Calculated properties

PbAl2HfO6 (I-42m) was studied in MACE-MPA-0 (machine-learned potential) (remark: without LO-TO splitting), where its highest phonon wavenumber at q = 0 (without LO–TO splitting) equals 710 cm⁻¹.

monoclinic Co-Ni-Cu compound Co2Ni3Cu2 (Cm, No. 8) (ε_[001] = +0.8%, uniaxial) was studied in DFT-PBEsol, where its DOS near E_F (about ±0.2 eV) equals 1.116 states/eV per atom, its spin polarization P close to the Fermi level equals -68.19 %, its largest atomic spin magnetic moment equals 1.666 μ_B, its strain energy equals 0.379 meV per atom and its stress along the uniaxial loading direction (positive for tension) equals 1.411 GPa.

Within DFT-r2SCAN, orthorhombic K2YV5O15 (potassium yttrium vanadium oxide) (Cmmm, No. 65) is found to have a largest atomic spin magnetic moment of 0.000 μ_B.

trigonal Mo2S3Se (P3m1, No. 156) (ε_[1-100] = +3.6%, uniaxial) was studied in PBE+D3(BJ), where its orientationally averaged effective hole mass (harmonic average) equals 0.705 m_e, its strain energy equals 13.54 meV per atom and its stress along the uniaxial loading direction (positive for tension) equals 6.729 GPa.

Within DFT (LDA), trigonal Ga3N2As (P3m1, No. 156) (+1% biaxial strain parallel to (0001), zero out-of-plane strain) is found to have a DOS near E_F (about ±0.2 eV) of 0.106 states/eV per atom.

orthorhombic TiNbSi4 (titanium niobium silicide) (F222, No. 22) (ε_[100] = +0.8%, uniaxial) was studied in DFT-PBEsol, where its DOS near E_F (about ±0.2 eV) equals 0.252 states/eV per atom, its strain energy equals 0.876 meV per atom and its stress along the uniaxial loading direction (positive for tension) equals 2.742 GPa.

Within DFT-PBEsol, orthorhombic Pd-Ag-Sn compound Pd3Ag3Sn2 (Pmm2, No. 25) (biaxially strained by -1.6% in the (100) plane) is found to have a DOS near E_F (about ±0.2 eV) of 0.389 states/eV per atom, a strain energy of 5.091 meV per atom and an average in-plane stress (σ_xx + σ_yy)/2 (tensile > 0) of -3.328 GPa.

Within PBE+D3(BJ), trigonal VMoSSe3 (P3m1, No. 156) is found to have a cell volume per atom of 19 Å³ per atom.

monoclinic GaAlN2 (gallium aluminum nitride) (Cm, No. 8) was studied in PBE0@PBE, where its calculated VBM–CBM gap equals 4.6 eV.

rhombohedral ScAlN2 (scandium aluminum nitride) (R-3m, No. 166) was studied in DFT-PBE, where its total (electronic + ionic) dielectric constant equals 34.

Within SCAN, orthorhombic NbWCN (Pmma, No. 51) is found to have a DOS near E_F (about ±0.2 eV) of 0.202 states/eV per atom.

cubic PbHfO3 (Pm-3m) (started as Pm-3m) was studied in MACE-MPA-0 (machine-learned potential), where its cell volume per atom equals 14 Å³ per atom. When PbHfO3 (Pbam) is measured, the volume is 14.12 Å³/atom (diffraction).

Within PBEsol+D3(BJ), monoclinic As4SeO (Pc, No. 7) is found to have a DOS near E_F (about ±0.4 eV) of 0.338 states/eV per atom.

Within DFT-PBE, orthorhombic Ag2Cu2OS (Cmm2, No. 35) is found to have an electron effective mass of 0.59 m_e.

Within revTPSS, monoclinic BST 50/50 (BaSrTi2O6) (Pm, No. 6) (ε_[100] = -3%, uniaxial) is found to have a calculated VBM–CBM gap of 1.9 eV. In the lab, Ba0.5Sr0.5TiO3 (alloy, Pm-3m) shows an optical gap of 3.2 eV (film, spin-coated at 8000 rpm on Si, annealed at 850 C, Tauc plot from reflectance).

orthorhombic La3VO7 (lanthanum vanadium oxide) (Cmcm, No. 63) was studied in PBE+U, where its cell volume per atom equals 14 Å³ per atom.

Within PET-OMat-S (machine-learned potential), D022 titanium trialuminide is found to have an energy relative to the C2/m phase of -236.1 meV per atom.

HfZrCN (P4/mmm) (at 4.5 GPa) was studied in DFT-r2SCAN, where its cell volume per atom equals 12 Å³ per atom.

orthorhombic Sc3AlN4 (scandium aluminum nitride) (Cmmm, No. 65) was studied in DFT-PBEsol, where its heat of formation equals -1.8 eV per atom.

hexagonal GaNbC2 (gallium niobium carbide) (P63mc, No. 186) was studied in DFT-PBEsol, where its cell volume per atom equals 13 Å³ per atom.

Within MACE-MPA-0+D3(BJ) (machine-learned potential), rhombohedral LuIn2GaO6 (lutetium indium gallium oxide) (R3, No. 146) is found to have a bulk modulus B of 163 GPa.

Within Stillinger-Weber (force field), trigonal Hg5Zn3S7Se (P3m1, No. 156) (biaxially strained by -0.5% in the (11-20) plane) is found to have a strain energy of 0.424 meV per atom and an average in-plane stress (σ_xx + σ_yy)/2 (tensile > 0) of -0.592 GPa.

Within PET-MAD-S 1.6+D3(BJ) (machine-learned potential), ferroelectric LiNbO3 (R3c) (+1% uniaxial strain along [11-20]) is found to have a strain energy of 0.519 meV per atom and a stress along the uniaxial loading direction (positive for tension) of 1.647 GPa.

monoclinic NaVO2 (sodium vanadium oxide) (C2/m, No. 12) was studied in r²SCAN+rVV10, where its DOS near E_F (about ±0.4 eV) equals 0.405 states/eV per atom and its largest atomic spin magnetic moment equals 1.745 μ_B. When it is measured, the ordered moment is 0.98 μB (powder, for V).

orthorhombic Ti-Co-Ni-Al compound TiCoNi2Al2 (Amm2, No. 38) was studied in DFT-r2SCAN, where its DOS near E_F (about ±0.2 eV) equals 0.595 states/eV per atom.

trigonal W2MoO9 (tungsten molybdenum oxide) (P-3m1, No. 164) was studied in DFT-PBEsol, where its lowest optical-branch frequency at the BZ center (negative for an imaginary mode) equals -315.2 cm⁻¹.

AgInPt3O8 (R3m) was studied in DFT-PBEsol, where its lattice constant a equals 6.175 angstrom, its cell parameter along the c axis equals 14.96 angstrom, its calculated density equals 9.435 g/cm3 and its average nearest-neighbor distance equals 2.047 angstrom.

rhombohedral VCoNiSi3 (vanadium cobalt nickel silicide) (R3m, No. 160) (+3.6% [0001] uniaxial strain, lateral dimensions fixed) was studied in DFT (LDA), where its DOS near E_F (about ±0.4 eV) equals 0.568 states/eV per atom.

Within DFT-PBE, tetragonal Y2S2Te (I41md, No. 109) (remark: without LO-TO splitting) is found to have a highest phonon wavenumber at q = 0 (without LO–TO splitting) of 314 cm⁻¹.

Within DFT-PBEsol, wurtzite cadmium(II) telluride is found to have an orientationally averaged effective hole mass (harmonic average) of 0.168 m_e. In experiments on CdTe (zincblende, F-43m), the hole mass is 0.75 m_e.

Within Stillinger-Weber (force field), trigonal CdZn5SeTe5 (P3m1, No. 156) (biaxially strained by +0.8% in the (11-20) plane) is found to have a cell volume per atom of 28 Å³ per atom.

monoclinic Ge5Sn (P2/m, No. 10) was studied in DFT-r2SCAN, where its DOS near E_F (about ±0.4 eV) equals 0.045 states/eV per atom.